Computed values

QSGW gives 1T-hafnium(IV) sulfide (P-3m1) ((0001)-plane biaxial strain: +1.5%, cell clamped out of plane) a calculated VBM–CBM gap of 2.40 eV. Experiment gives unstrained HfS2 (1T layered, P-3m1) a band gap of 2.0 eV.

HSE06+D3(BJ) predicts that triclinic Sb3P (P-1) has a calculated VBM–CBM gap of 0.00 eV.

evGW0@r²SCAN gives orthorhombic disilver telluride (Cmcm) a calculated VBM–CBM gap of 0.60 eV. In the lab, Ag2Te (P21/c) shows a band gap of 0.06 eV.

WC gives trigonal K2CdSnBi2 (P3m1) a calculated VBM–CBM gap of 0.00 eV.

HSE06 hybrid DFT gives orthorhombic LaLu3O6 (Pmn21) a calculated VBM–CBM gap of 3.91 eV.

DFT (PBEsol) gives hexagonal Ti4InGeC2 (P-6m2) a calculated VBM–CBM gap of 0.00 eV.

GLLB-SC gives orthorhombic ordered Ga0.25Al0.75P0.5As0.5 (Pmm2) (at a pressure of 3 GPa) a calculated VBM–CBM gap of 2.40 eV.

HSE12s predicts that Ta3Sn (Pm-3n) (-2.4% biaxial strain in the (001) plane) has a calculated VBM–CBM gap of 0.00 eV. In experiments on unstrained Ta3Sn (A15, Pm-3n), the band gap is 0 eV (a metal, no gap).

DFT-LDA gives SrMgIn2 (Fm-3m) a calculated VBM–CBM gap of 0.00 eV.

HSE06+D3(BJ) gives monoclinic AsSeCl (P21/m) a calculated VBM–CBM gap of 1.41 eV.

HSE03 predicts that orthorhombic SrMg2PtSn (Fmm2) has a calculated VBM–CBM gap of 0.00 eV.

B1WC gives monoclinic In2Ga4SbP5 (Cm) a calculated VBM–CBM gap of 0.62 eV.